Computed values

- trigonal Si3C2Ge [P3m1], at a pressure of 2 GPa: rev-vdW-DF2 V/N 13.5 A^3/atom
- rock-salt SnTe [Fm-3m], at a pressure of 6 GPa: SevenNet-l3i5 (machine-learned potential) V/N 29.3 A^3/atom [measured: SnTe (Fm-3m) at ambient pressure: volume 31.11 Å³/atom (diffraction)]
- cubic Na3ScF6 [Fm-3m]: GGA-PBEsol V/N 14.5 A^3/atom [measured: Na3ScF6 (P21/c): volume 13.20 Å³/atom (diffraction)]
- rhombohedral SrCaO2 [R-3m], at a pressure of 6 GPa: PW91 V/N 14.9 A^3/atom